Relaxed structures from a DFT study of Ag on Pb's site in Pb2ZrTiO6 (R3m)

They can include metastable forms and reference structures, such as a clean host or a free molecule. Learned potentials proposed many of the starting structures, and made any amorphous part.

A periodic cell (1 Ag, 78 O, 25 Pb, 13 Ti and 13 Zr atoms, charge +1), relaxed in r2SCAN:
130
Lattice="11.4679 -3.3105 4.7477 8.6009 1.6552 -9.4954 2.867 8.2762 9.4954" pbc="T T T"
O 9.973 2.372 -7.684
Ti 8.582 1.647 -6.202
O 8.588 3.345 -5.353
O 12.98 0.786 -5.283
O 7.187 0.884 -5.261
O 10.124 0.999 -5.285
Pb 11.419 3.301 -4.79
Zr 11.475 0.002 -3.88
Zr 17.107 0.001 -3.899
Zr 8.584 4.953 -3.877
O 18.717 -0.997 -2.952
O 12.944 -0.939 -2.857
O 17.267 1.747 -2.894
O 5.742 1.758 -2.861
O 7.066 4.117 -2.87
O 10.119 4.07 -2.889
O 15.646 -0.814 -2.847
O 11.556 1.754 -2.849
O 12.804 4.141 -2.849
Pb 8.565 1.642 -2.44
Pb 14.263 1.645 -2.429
Pb 11.416 6.535 -2.427
Ti 14.299 -1.658 -1.491
Ti 5.712 3.31 -1.512
Ti 11.457 3.295 -1.487
Ti 17.147 3.326 -1.501
O 2.975 -0.004 -0.578
O 8.571 0.008 -0.565
O 14.25 0.003 -0.564
O 15.781 2.444 -0.577
O 4.283 2.51 -0.559
O 7.159 2.505 -0.578
O 10.028 2.48 -0.565
O 11.424 4.972 -0.586
O 17.166 4.974 -0.577
O 12.923 2.551 -0.537
O 18.649 2.57 -0.549
O 9.981 7.434 -0.53
O 12.953 7.386 -0.525
Pb 11.409 -0.162 -0.158
Pb 5.775 -0.064 -0.065
Pb 8.646 5 -0.063
Pb 14.224 4.974 -0.059
Pb 17.182 0 -0.033
Zr 2.989 1.671 0.855
Zr 8.583 1.674 0.865
Zr 14.325 1.66 0.885
Zr 17.141 6.608 0.875
Zr 11.441 6.785 0.865
O 11.555 -1.537 1.778
O 15.856 0.776 1.849
O 12.894 5.629 1.826
O 9.987 5.697 1.847
O 18.668 5.699 1.846
O 4.359 0.72 1.927
O 10.065 0.718 1.916
O 7.032 0.865 1.853
O 2.878 3.403 1.878
O 8.561 3.417 1.885
O 14.397 3.406 1.887
O 20.113 3.406 1.878
O 7.276 5.787 1.871
O 15.612 5.81 1.89
O 12.836 0.805 1.968
O 11.603 8.258 2.144
Pb 11.475 3.596 2.196
Pb 8.514 -1.783 2.259
Pb 14.23 -1.799 2.262
Pb 5.83 3.271 2.31
Pb 17.174 3.28 2.293
Pb 8.471 8.248 2.291
Pb 14.2 8.313 2.271
Ti 11.446 0.152 3.078
Ti 8.601 4.983 3.238
Ti 14.328 4.984 3.235
Ti 5.727 -0.006 3.251
Ti 20.051 4.968 3.264
O 10.103 -1.024 4.137
O 8.612 6.656 4.145
O 14.206 6.654 4.147
O 12.85 -0.967 4.17
O 7.253 -0.737 4.165
O 11.415 1.571 4.25
O 5.744 1.673 4.174
O 17.136 1.669 4.167
O 12.898 4.102 4.153
O 18.607 4.1 4.155
O 4.32 4.181 4.19
O 7.181 4.157 4.181
O 10.048 4.182 4.173
O 15.758 4.21 4.203
O 19.844 6.613 4.169
Pb 8.574 1.665 4.713
Pb 14.332 1.692 4.724
Pb 5.72 6.595 4.722
Pb 17.18 6.559 4.677
Pb 11.46 6.656 4.687
Ag 11.48 -2.034 5.197
Zr 5.71 3.313 5.628
Zr 17.197 3.296 5.612
Zr 11.452 3.355 5.586
Zr 8.587 8.287 5.626
O 7.26 2.424 6.611
O 12.949 2.42 6.625
O 9.969 2.454 6.637
O 15.644 2.479 6.615
O 5.765 5.067 6.627
O 11.537 5.085 6.626
O 17.3 5.066 6.614
O 7.077 7.401 6.6
O 10.096 7.386 6.638
O 12.79 7.487 6.622
O 4.403 7.427 6.652
Pb 11.45 0.342 7.1
Pb 14.293 4.946 7.068
Pb 8.532 4.991 7.056
Ti 14.367 1.661 8.005
Ti 5.7 6.636 8.021
Ti 11.442 6.616 7.977
O 12.92 0.856 8.945
O 14.327 3.327 8.934
O 7.204 5.822 8.909
O 10.052 5.786 8.934
O 15.781 5.767 8.931
O 18.651 5.831 8.921
O 12.953 5.879 8.92
Pb 11.394 3.289 9.473
Zr 14.301 4.927 10.409
O 12.748 4.156 11.409
O 8.722 6.717 11.375

A periodic cell (1 Ag, 78 O, 25 Pb, 13 Ti and 13 Zr atoms, atomic moments summing to 0.9 μB), relaxed in r2SCAN:
130
Lattice="11.4679 -3.3105 4.7477 8.6009 1.6552 -9.4954 2.867 8.2762 9.4954" pbc="T T T"
O 10.007 2.365 -7.582
Ti 8.557 1.66 -6.213
O 7.169 0.845 -5.252
O 12.911 0.825 -5.297
O 10.059 0.935 -5.251
O 15.786 0.878 -5.312
O 8.565 3.338 -5.331
Pb 11.408 3.284 -4.778
Zr 11.455 -0.002 -3.865
Zr 17.147 -0.017 -3.877
Zr 8.578 4.959 -3.866
O 12.937 -0.939 -2.863
O 15.628 -0.821 -2.865
O 17.24 1.74 -2.893
O 7.046 4.109 -2.875
O 10.094 4.054 -2.877
O 12.784 4.127 -2.864
O 18.645 -0.998 -2.847
O 11.53 1.749 -2.845
O 5.732 1.75 -2.848
Pb 14.283 1.628 -2.428
Pb 8.549 1.654 -2.427
Pb 11.458 6.566 -2.412
Ti 14.294 -1.663 -1.491
Ti 5.696 3.312 -1.496
Ti 11.451 3.299 -1.485
Ti 17.153 3.328 -1.498
O 2.928 -0.002 -0.574
O 8.563 0.006 -0.565
O 14.256 -0.003 -0.57
O 15.776 2.432 -0.574
O 4.289 2.486 -0.553
O 7.155 2.498 -0.575
O 10.023 2.476 -0.56
O 12.918 2.534 -0.551
O 18.643 2.539 -0.567
O 11.435 4.967 -0.581
O 17.172 4.965 -0.573
O 9.98 7.42 -0.541
O 12.926 7.385 -0.542
Pb 11.432 -0.085 -0.082
Pb 5.735 -0.015 -0.039
Pb 17.174 0.005 -0.022
Pb 8.626 4.995 -0.04
Pb 14.225 4.979 -0.04
Zr 2.906 1.668 0.872
Zr 8.578 1.672 0.876
Zr 14.316 1.66 0.891
Zr 17.137 6.624 0.889
Zr 11.434 6.763 0.877
O 11.512 -1.556 1.815
O 12.892 5.642 1.843
O 10.076 0.726 1.882
O 4.374 0.757 1.89
O 7.045 0.826 1.865
O 12.792 0.779 1.894
O 15.827 0.752 1.871
O 2.869 3.41 1.873
O 8.552 3.415 1.887
O 14.35 3.395 1.893
O 20.07 3.405 1.883
O 9.968 5.696 1.851
O 18.654 5.699 1.86
O 7.258 5.769 1.872
O 15.615 5.769 1.887
O 11.555 8.281 2.106
Pb 11.486 3.566 2.233
Pb 8.528 -1.715 2.295
Pb 14.236 -1.715 2.296
Pb 5.776 3.263 2.313
Pb 17.187 3.318 2.312
Pb 8.531 8.291 2.318
Pb 14.175 8.37 2.301
Ti 11.43 0.113 3.141
Ti 8.582 4.978 3.247
Ti 14.326 4.995 3.246
Ti 5.708 -0.014 3.258
Ti 20.057 4.971 3.266
O 10.025 -0.932 4.115
O 12.889 -0.888 4.135
O 11.422 1.6 4.217
O 5.725 1.669 4.166
O 17.147 1.666 4.178
O 12.889 4.106 4.165
O 18.6 4.116 4.159
O 4.302 4.168 4.179
O 7.16 4.158 4.184
O 10.036 4.171 4.173
O 15.752 4.192 4.196
O 8.604 6.647 4.157
O 14.227 6.644 4.16
O 19.887 6.615 4.172
Pb 8.565 1.646 4.726
Pb 14.325 1.699 4.726
Pb 5.711 6.596 4.731
Pb 17.199 6.579 4.699
Pb 11.44 6.662 4.704
Ag 11.464 -2.297 5.037
Zr 5.704 3.303 5.628
Zr 11.443 3.346 5.604
Zr 17.193 3.302 5.624
Zr 8.572 8.285 5.64
O 7.237 2.409 6.619
O 9.949 2.434 6.622
O 12.938 2.404 6.619
O 15.638 2.476 6.617
O 5.723 5.057 6.625
O 11.503 5.071 6.636
O 17.269 5.072 6.611
O 4.38 7.404 6.65
O 7.065 7.375 6.61
O 10.084 7.377 6.638
O 12.781 7.446 6.632
Pb 11.447 0.219 7.09
Pb 8.546 5.01 7.067
Pb 14.286 4.974 7.075
Ti 14.343 1.663 8.007
Ti 5.694 6.641 8.019
Ti 11.438 6.619 7.998
O 12.899 0.834 8.934
O 14.308 3.317 8.933
O 7.173 5.8 8.913
O 10.028 5.777 8.935
O 12.921 5.84 8.927
O 15.768 5.758 8.929
O 18.643 5.823 8.92
Pb 11.38 3.295 9.481
Zr 14.293 4.932 10.408
O 12.748 4.13 11.405
O 8.656 6.72 11.38

A periodic cell (1 Ag, 78 O, 25 Pb, 13 Ti and 13 Zr atoms, charge -1), relaxed in r2SCAN:
130
Lattice="11.4679 -3.3105 4.7477 8.6009 1.6552 -9.4954 2.867 8.2762 9.4954" pbc="T T T"
O 10.003 2.457 -7.491
Ti 8.605 1.659 -6.26
O 7.182 0.803 -5.283
O 10.06 0.84 -5.258
O 12.914 0.827 -5.301
O 15.774 0.834 -5.302
O 8.585 3.31 -5.282
Pb 11.465 3.277 -4.776
Zr 11.49 -0.009 -3.857
Zr 17.294 -0.046 -3.863
Zr 8.622 4.962 -3.852
O 13.007 -0.9 -2.862
O 15.705 -0.876 -2.876
O 5.756 1.746 -2.86
O 11.504 1.743 -2.856
O 17.227 1.735 -2.874
O 7.092 4.096 -2.859
O 10.124 4.059 -2.861
O 12.818 4.114 -2.866
O 18.722 -0.926 -2.797
Pb 14.394 1.623 -2.437
Pb 8.622 1.656 -2.43
Pb 11.537 6.594 -2.425
Ti 14.352 -1.666 -1.494
Ti 5.744 3.308 -1.489
Ti 11.491 3.304 -1.492
Ti 17.224 3.298 -1.5
O 2.86 -0.006 -0.561
O 8.609 -0.006 -0.565
O 14.352 -0.007 -0.573
O 4.311 2.472 -0.569
O 7.183 2.479 -0.563
O 10.054 2.464 -0.569
O 12.926 2.48 -0.564
O 15.794 2.455 -0.572
O 18.657 2.493 -0.559
O 11.473 4.958 -0.563
O 17.213 4.964 -0.58
O 12.937 7.393 -0.569
O 10.055 7.462 -0.552
Pb 5.745 0.016 -0.01
Pb 11.488 0.005 -0.019
Pb 17.241 -0.007 -0.02
Pb 8.63 4.977 -0.017
Pb 14.311 4.969 -0.024
Zr 2.827 1.622 0.889
Zr 8.621 1.654 0.883
Zr 14.356 1.655 0.885
Zr 17.196 6.624 0.886
Zr 11.478 6.678 0.886
O 11.496 -1.565 1.894
O 4.405 0.775 1.858
O 7.101 0.785 1.886
O 10.14 0.764 1.866
O 12.837 0.761 1.875
O 15.861 0.755 1.881
O 2.886 3.406 1.87
O 8.627 3.41 1.877
O 14.349 3.398 1.886
O 20.092 3.412 1.885
O 7.264 5.735 1.877
O 12.995 5.716 1.864
O 15.686 5.729 1.875
O 18.705 5.711 1.868
O 9.958 5.755 1.872
O 11.57 8.324 1.998
Pb 8.598 -1.652 2.322
Pb 14.352 -1.636 2.33
Pb 5.735 3.285 2.315
Pb 11.495 3.335 2.315
Pb 17.237 3.335 2.327
Pb 8.626 8.3 2.334
Pb 14.225 8.302 2.325
Ti 5.736 -0.021 3.259
Ti 11.482 -0.016 3.256
Ti 8.613 4.964 3.253
Ti 14.353 4.966 3.256
Ti 20.11 4.969 3.258
O 10.023 -0.812 4.174
O 12.924 -0.807 4.189
O 5.727 1.658 4.171
O 11.47 1.653 4.172
O 17.201 1.651 4.189
O 4.319 4.146 4.177
O 7.175 4.135 4.175
O 10.057 4.148 4.173
O 12.911 4.129 4.178
O 15.79 4.144 4.184
O 18.652 4.121 4.179
O 8.598 6.617 4.187
O 14.307 6.621 4.178
O 20.019 6.629 4.169
Pb 8.626 1.602 4.718
Pb 14.353 1.626 4.723
Pb 5.754 6.608 4.726
Pb 11.484 6.639 4.718
Pb 17.271 6.641 4.722
Zr 5.757 3.292 5.622
Zr 11.482 3.306 5.626
Zr 17.217 3.31 5.632
Zr 8.617 8.268 5.642
O 7.26 2.402 6.621
O 9.952 2.432 6.617
O 12.99 2.412 6.626
O 15.687 2.443 6.632
O 5.741 5.053 6.62
O 11.489 5.053 6.635
O 17.236 5.058 6.636
O 4.372 7.363 6.643
O 7.067 7.409 6.627
O 10.126 7.38 6.642
O 12.831 7.392 6.641
Pb 11.524 -0.02 7.082
Pb 8.632 4.948 7.072
Pb 14.353 4.968 7.082
Ti 14.354 1.657 8
Ti 5.741 6.625 8.002
Ti 11.484 6.613 8.007
O 12.916 0.803 8.922
O 14.336 3.306 8.937
O 7.189 5.802 8.918
O 10.053 5.769 8.931
O 12.926 5.794 8.937
O 15.789 5.774 8.94
O 18.663 5.793 8.927
Ag 2.962 8.245 9.4
Pb 11.459 3.309 9.473
Zr 14.343 4.961 10.399
O 12.8 4.113 11.385
O 8.655 6.718 11.38

A periodic cell (1 Ag, 78 O, 25 Pb, 13 Ti and 13 Zr atoms, charge -1), relaxed in r2SCAN:
130
Lattice="11.4679 -3.3105 4.7477 8.6009 1.6552 -9.4954 2.867 8.2762 9.4954" pbc="T T T"
O 9.974 2.454 -7.503
Ti 8.602 1.653 -6.261
O 7.163 0.823 -5.275
O 10.036 0.827 -5.27
O 12.892 0.828 -5.312
O 15.762 0.828 -5.31
O 8.594 3.313 -5.272
Pb 11.452 3.294 -4.774
Zr 11.467 -0.001 -3.854
Zr 17.265 -0.036 -3.859
Zr 8.602 4.962 -3.854
O 12.991 -0.883 -2.862
O 15.686 -0.876 -2.877
O 17.203 1.749 -2.878
O 5.731 1.752 -2.854
O 11.471 1.752 -2.856
O 7.079 4.092 -2.856
O 10.121 4.088 -2.855
O 12.815 4.092 -2.862
O 18.695 -0.869 -2.767
Pb 14.366 1.642 -2.433
Pb 8.606 1.659 -2.422
Pb 11.472 6.618 -2.413
Ti 14.34 -1.658 -1.494
Ti 5.727 3.311 -1.485
Ti 11.476 3.317 -1.485
Ti 17.207 3.305 -1.499
O 2.878 0.003 -0.564
O 8.604 -0.003 -0.563
O 14.34 0 -0.569
O 4.295 2.484 -0.562
O 7.166 2.479 -0.561
O 10.034 2.477 -0.564
O 12.909 2.479 -0.562
O 15.771 2.473 -0.573
O 18.639 2.48 -0.567
O 11.47 4.963 -0.557
O 17.206 4.965 -0.572
O 10.028 7.43 -0.565
O 12.911 7.419 -0.567
Pb 5.708 0.019 -0.015
Pb 11.472 0.011 -0.02
Pb 17.229 -0.012 -0.029
Pb 8.632 4.986 -0.016
Pb 14.302 4.983 -0.02
Zr 2.806 1.62 0.892
Zr 8.6 1.659 0.884
Zr 14.343 1.656 0.885
Zr 17.193 6.623 0.885
Zr 11.47 6.694 0.891
O 11.468 -1.558 1.894
O 4.383 0.777 1.867
O 7.082 0.779 1.884
O 10.121 0.771 1.873
O 12.818 0.769 1.874
O 15.853 0.773 1.885
O 2.871 3.408 1.871
O 8.61 3.411 1.882
O 14.332 3.407 1.884
O 20.069 3.415 1.879
O 7.256 5.742 1.879
O 12.982 5.741 1.87
O 15.676 5.742 1.879
O 18.714 5.739 1.878
O 9.951 5.751 1.872
O 11.478 8.347 1.986
Pb 8.597 -1.644 2.334
Pb 14.342 -1.648 2.335
Pb 5.711 3.3 2.315
Pb 11.472 3.339 2.318
Pb 17.212 3.32 2.329
Pb 8.644 8.303 2.335
Pb 14.292 8.3 2.337
Ti 5.734 -0.007 3.256
Ti 11.468 -0.01 3.259
Ti 8.602 4.969 3.251
Ti 14.334 4.97 3.253
Ti 20.084 4.975 3.258
O 10.015 -0.805 4.18
O 12.912 -0.809 4.185
O 5.726 1.658 4.177
O 11.468 1.659 4.174
O 17.193 1.661 4.186
O 4.301 4.136 4.177
O 7.161 4.141 4.176
O 10.04 4.146 4.179
O 12.895 4.142 4.178
O 15.771 4.143 4.18
O 18.634 4.139 4.179
O 8.6 6.623 4.186
O 14.322 6.625 4.182
O 20.043 6.626 4.18
Pb 8.608 1.623 4.723
Pb 14.34 1.625 4.728
Pb 5.744 6.617 4.726
Pb 11.472 6.634 4.719
Pb 17.229 6.641 4.73
Zr 5.734 3.305 5.629
Zr 11.47 3.307 5.63
Zr 17.206 3.315 5.634
Zr 8.606 8.276 5.642
O 7.251 2.424 6.625
O 9.945 2.433 6.623
O 12.99 2.432 6.628
O 15.684 2.438 6.633
O 5.737 5.063 6.623
O 11.472 5.057 6.637
O 17.202 5.066 6.635
O 4.379 7.385 6.64
O 7.07 7.4 6.625
O 10.118 7.387 6.64
O 12.818 7.39 6.641
Pb 11.476 -0.049 7.082
Pb 8.602 4.965 7.073
Pb 14.341 4.963 7.081
Ti 14.331 1.654 7.999
Ti 5.721 6.629 8.006
Ti 11.47 6.616 8.009
O 12.9 0.819 8.928
O 14.332 3.309 8.937
O 7.169 5.794 8.923
O 10.034 5.781 8.932
O 12.905 5.787 8.942
O 15.77 5.788 8.939
O 18.643 5.796 8.931
Pb 11.46 3.307 9.477
Zr 14.335 4.965 10.398
O 12.81 4.09 11.385
O 8.605 6.72 11.378
Ag 14.348 4.977 14.165

The host's own cell (6 O, 2 Pb, 1 Ti and 1 Zr atoms), relaxed in HSE06 with the lattice held:
10
Lattice="-5.7339 0 0 2.867 -4.9657 0 -2.867 1.6552 4.7477" pbc="T T T"
Pb -5.734 0 0.01
Zr 0 -3.31 0.89
O -1.518 -4.187 1.866
O 1.518 -4.187 1.866
O 0 -1.558 1.866
Pb -2.867 -1.655 2.344
Ti -5.734 0 3.267
O -2.867 -3.315 4.167
O -4.305 -0.825 4.167
O -1.429 -0.825 4.167

A periodic cell (1 Ag, 36 O, 11 Pb, 6 Ti and 6 Zr atoms, charge +1), relaxed in HSE06 with forces of up to 0.36 eV/Å left:
60
Lattice="5.7339 -6.621 -4.7477 -2.867 8.2762 -4.7477 5.7339 6.621 4.7477" pbc="T T T"
O 4.28 2.374 -7.692
O 3.043 -0.035 -7.409
Ti 2.817 1.617 -6.189
O 5.656 -1.703 -5.337
O 4.386 0.943 -5.319
O 2.876 3.282 -5.297
O 4.31 5.794 -5.303
O 7.14 5.78 -5.288
O 1.476 5.85 -5.284
Pb 5.708 3.35 -4.785
Pb 2.935 8.112 -4.801
Ag 5.786 -5.318 -4.254
Zr 5.679 0.026 -3.915
Zr 2.825 4.876 -3.878
Zr 8.549 5.059 -3.875
O 7.159 -0.951 -2.903
O 4.236 -0.91 -2.877
O 5.834 1.742 -2.852
O 4.432 4.12 -2.884
O 7.092 4.116 -2.893
O 3.015 6.683 -2.87
O 7.289 8.946 -2.946
O 4.209 9.107 -2.858
O 1.402 4.054 -2.754
O 1.501 8.977 -2.8
Pb -0.261 6.745 -2.562
Pb 2.613 1.488 -2.506
Pb 8.479 1.556 -2.501
Pb 5.588 6.448 -2.477
Pb 5.745 -2.964 -2.38
Pb 3.012 11.476 -2.398
Ti -0.046 3.453 -1.686
Ti 8.665 -1.67 -1.481
Ti 2.836 -1.639 -1.459
Ti 5.734 3.269 -1.515
Ti 2.829 8.207 -1.486
O 2.933 -0.03 -0.577
O 8.421 -0.018 -0.615
O 10.14 2.299 -0.576
O 1.39 2.354 -0.558
O 7.233 2.553 -0.585
O 5.755 4.969 -0.578
O 4.369 7.487 -0.568
O 2.938 9.9 -0.572
O 4.359 2.504 -0.54
O 1.546 7.379 -0.489
O 7.244 7.449 -0.495
O 4.366 12.344 -0.544
Pb 5.532 9.753 -0.169
Pb 8.517 4.91 -0.036
Pb 2.78 4.957 0.003
Zr 8.537 1.607 0.833
Zr 3.04 1.665 0.844
Zr 5.68 6.564 0.89
O 5.83 8.352 1.802
O 2.881 3.379 1.871
O 8.581 3.358 1.855
O 4.125 5.783 1.871
O 7.266 5.756 1.89
O 4.377 10.634 1.855

A periodic cell (1 Ag, 36 O, 11 Pb, 6 Ti and 6 Zr atoms, net moment 1 μB), relaxed in HSE06 with forces of up to 0.11 eV/Å left:
60
Lattice="5.7339 -6.621 -4.7477 -2.867 8.2762 -4.7477 5.7339 6.621 4.7477" pbc="T T T"
O 4.34 2.344 -7.602
O 3.014 -0.021 -7.437
Ti 2.797 1.629 -6.199
O 5.684 -1.709 -5.324
O 4.363 0.887 -5.3
O 2.899 3.272 -5.276
O 1.475 5.827 -5.31
O 4.315 5.778 -5.319
O 7.137 5.78 -5.286
Pb 5.673 3.351 -4.776
Pb 2.946 8.179 -4.786
Ag 5.782 -5.522 -4.389
Zr 5.68 0.026 -3.901
Zr 2.817 4.908 -3.884
Zr 8.552 5.055 -3.888
O 7.156 -0.977 -2.904
O 4.239 -0.939 -2.884
O 4.418 4.117 -2.885
O 7.111 4.085 -2.899
O 3.019 6.694 -2.874
O 4.199 9.12 -2.894
O 5.798 1.737 -2.848
O 1.383 4.056 -2.807
O 7.217 8.943 -2.828
O 1.521 8.988 -2.829
Pb -0.277 6.787 -2.558
Pb 2.626 1.558 -2.495
Pb 8.512 1.655 -2.464
Pb 5.6 6.487 -2.457
Pb 5.772 -3.044 -2.404
Pb 3.034 11.461 -2.431
Ti -0.045 3.439 -1.639
Ti 8.668 -1.661 -1.483
Ti 2.846 -1.639 -1.47
Ti 5.722 3.265 -1.504
Ti 2.824 8.219 -1.49
O 2.917 -0.027 -0.582
O 8.45 -0.017 -0.602
O 1.451 2.432 -0.597
O 10.065 2.377 -0.622
O 7.205 2.529 -0.585
O 5.755 4.968 -0.58
O 4.375 7.49 -0.58
O 2.947 9.905 -0.587
O 4.37 12.343 -0.55
O 4.368 2.493 -0.525
O 1.536 7.398 -0.498
O 7.253 7.425 -0.472
Pb 5.567 9.802 -0.125
Pb 2.777 4.944 0.003
Pb 8.526 4.93 -0.031
Zr 8.605 1.605 0.852
Zr 2.98 1.656 0.855
Zr 5.683 6.559 0.892
O 5.823 8.339 1.827
O 4.378 10.638 1.842
O 2.872 3.38 1.868
O 8.559 3.361 1.853
O 7.258 5.74 1.889
O 4.133 5.77 1.873

A periodic cell (1 Ag, 36 O, 11 Pb, 6 Ti and 6 Zr atoms, charge -1), relaxed in HSE06 with forces of up to 0.15 eV/Å left:
60
Lattice="5.7339 -6.621 -4.7477 -2.867 8.2762 -4.7477 5.7339 6.621 4.7477" pbc="T T T"
O 3.011 0.022 -7.505
O 4.291 2.413 -7.535
Ti 2.803 1.683 -6.248
O 5.682 -1.687 -5.315
O 4.357 0.862 -5.291
O 2.893 3.28 -5.26
O 4.333 5.73 -5.323
O 1.453 5.831 -5.311
O 7.154 5.83 -5.27
Pb 5.651 3.358 -4.781
Zr 5.688 0.025 -3.871
Zr 2.827 4.965 -3.875
Zr 8.577 5.055 -3.912
O 7.145 -0.989 -2.88
O 4.177 -0.884 -2.882
O 1.349 4.088 -2.857
O 4.399 4.102 -2.878
O 7.142 4.052 -2.901
O 3.039 6.717 -2.878
O 1.495 8.963 -2.87
O 4.206 9.163 -2.921
O 5.772 1.745 -2.848
O 7.231 8.992 -2.771
Pb 2.656 1.637 -2.463
Pb 8.502 1.89 -2.485
Pb -0.222 6.772 -2.462
Pb 5.91 -3.195 -2.432
Pb 5.611 6.591 -2.422
Ti 2.899 -1.649 -1.493
Ti 8.678 -1.622 -1.47
Ti -0.019 3.348 -1.491
Ti 5.684 3.283 -1.485
Ti 2.817 8.266 -1.487
O 2.795 -0.018 -0.594
O 10.057 2.44 -0.583
O 1.449 2.534 -0.564
O 7.174 2.523 -0.585
O 5.72 4.971 -0.583
O 4.362 7.502 -0.582
O 2.889 9.903 -0.595
O 4.371 12.318 -0.569
O 8.488 -0.041 -0.528
O 4.35 2.471 -0.525
O 1.512 7.413 -0.517
O 7.258 7.394 -0.489
Ag 0.073 0.121 -0.114
Pb 5.851 0.036 -0.011
Pb 2.776 4.926 0.021
Pb 8.524 5.017 -0.041
Pb 5.665 9.92 -0.021
Zr 2.855 1.622 0.877
Zr 8.732 1.622 0.855
Zr 5.676 6.594 0.891
O 4.341 10.596 1.84
O 2.828 3.376 1.864
O 8.546 3.38 1.854
O 7.199 5.694 1.876
O 4.144 5.762 1.888
O 5.851 8.329 1.891
Pb 5.994 3.2 2.258

A periodic cell (1 Ag, 36 O, 11 Pb, 6 Ti and 6 Zr atoms, net moment 1 μB), relaxed in HSE06:
60
Lattice="5.7339 -6.621 -4.7477 -2.867 8.2762 -4.7477 5.7339 6.621 4.7477" pbc="T T T"
O 4.271 2.494 -7.563
O 3.035 0.017 -7.468
Ti 2.813 1.62 -6.201
O 5.654 -1.63 -5.344
O 4.332 0.922 -5.278
O 2.824 3.318 -5.328
O 4.312 5.776 -5.331
O 7.164 5.838 -5.286
O 1.399 5.89 -5.276
Pb 5.746 3.325 -4.764
Pb 3.054 8.223 -4.774
Ag -2.513 8.439 -4.546
Zr 2.852 4.927 -3.892
Zr 8.597 5.055 -3.879
Zr 5.653 0.016 -3.848
O 7.355 8.943 -2.953
O 7.147 -0.973 -2.918
O 5.83 1.761 -2.87
O 1.316 4.131 -2.877
O 4.397 4.084 -2.896
O 7.111 4.084 -2.902
O 3.023 6.699 -2.892
O 1.523 8.976 -2.894
O 4.266 9.109 -2.902
O 4.123 -0.788 -2.817
Pb 5.96 -3.292 -2.454
Pb 2.636 1.57 -2.47
Pb 8.531 1.819 -2.468
Pb -0.075 6.63 -2.414
Pb 5.584 6.566 -2.443
Ti 2.894 -1.714 -1.519
Ti 8.686 -1.626 -1.485
Ti -0.018 3.325 -1.484
Ti 5.718 3.297 -1.51
Ti 2.831 8.271 -1.489
O 2.546 0.022 -0.579
O 8.478 -0.004 -0.582
O 4.348 2.436 -0.572
O 10.035 2.495 -0.588
O 7.198 2.564 -0.574
O 5.715 4.97 -0.61
O 1.475 7.402 -0.566
O 4.317 7.475 -0.569
O 2.837 9.896 -0.597
O 4.334 12.301 -0.587
O 1.434 2.608 -0.54
O 7.203 7.444 -0.51
Pb 8.498 4.93 -0.053
Pb 2.734 4.981 -0.019
Pb 5.675 9.925 -0.005
Zr 8.731 1.607 0.849
Zr 2.997 1.67 0.816
Zr 5.657 6.589 0.885
O 7.164 5.645 1.825
O 4.342 10.606 1.823
O 2.845 3.365 1.882
O 8.62 3.384 1.884
O 4.134 5.752 1.878
O 5.841 8.327 1.908
Pb 5.912 3.255 2.295

A periodic cell (1 Ag, 36 O, 11 Pb, 6 Ti and 6 Zr atoms, charge -2, net moment 1 μB), relaxed in HSE06 with forces of up to 0.17 eV/Å left:
60
Lattice="5.7339 -6.621 -4.7477 -2.867 8.2762 -4.7477 5.7339 6.621 4.7477" pbc="T T T"
O 4.397 2.35 -7.459
O 1.639 2.503 -7.523
Pb 2.838 4.94 -7.086
Ti 2.842 1.642 -6.234
O 5.733 -1.677 -5.285
O 4.321 0.775 -5.257
O 1.566 5.72 -5.252
O 7.189 5.716 -5.31
O 4.389 5.811 -5.266
O 3.035 3.289 -5.239
Pb 2.974 -1.694 -4.717
Pb 5.622 3.301 -4.749
Pb 2.865 8.245 -4.711
Zr 5.817 -0.024 -3.864
Zr 2.824 4.931 -3.816
Zr 8.568 5.021 -3.85
O 4.29 -0.888 -2.857
O 4.47 4.176 -2.856
O 4.349 8.983 -2.85
O 7.311 -0.877 -2.835
O 5.636 1.726 -2.834
O 1.382 4.025 -2.787
O 7.153 4.005 -2.826
O 2.949 6.707 -2.83
O 1.646 9.127 -2.844
O 8.677 6.67 -2.74
Pb 3.054 1.517 -2.376
Pb 8.744 1.726 -2.407
Pb -0.234 6.649 -2.424
Pb 5.566 6.577 -2.418
Pb 2.857 11.546 -2.391
Ti 2.86 -1.698 -1.508
Ti 8.632 -1.656 -1.466
Ti 5.812 3.303 -1.458
Ti 2.859 8.265 -1.461
Ti 0.084 3.288 -1.448
O 8.729 -0.014 -0.572
O 10 2.549 -0.58
O 5.779 4.972 -0.55
O 4.316 7.412 -0.551
O 3.069 0.084 -0.508
O 1.389 2.447 -0.473
O 7.155 2.431 -0.529
O 4.314 2.578 -0.541
O 1.467 7.493 -0.53
O 7.199 7.507 -0.508
O 2.996 9.906 -0.542
O 4.316 12.38 -0.511
Ag 0.096 0.01 -0.086
Pb 2.996 4.881 0.044
Pb 5.612 9.978 0.012
Zr 2.856 1.593 0.904
Zr 8.712 1.589 0.896
Zr 5.802 6.632 0.907
O 2.934 3.397 1.888
O 8.681 3.353 1.854
O 4.293 5.689 1.876
O 7.288 5.815 1.907
O 5.627 8.372 1.919
O 4.4 10.748 1.869

The host's own cell (6 O, 2 Pb, 1 Ti and 1 Zr atoms), relaxed in DD-RSH-CAM with the lattice held:
10
Lattice="-5.7339 0 0 2.867 -4.9657 0 -2.867 1.6552 4.7477" pbc="T T T"
Pb -5.734 0 0.029
Zr 0 -3.31 0.894
O -1.519 -4.187 1.86
O 1.519 -4.187 1.86
O 0 -1.557 1.86
Pb -2.867 -1.655 2.368
Ti -5.734 0 3.265
O -2.867 -3.317 4.158
O -4.306 -0.824 4.158
O -1.427 -0.824 4.158
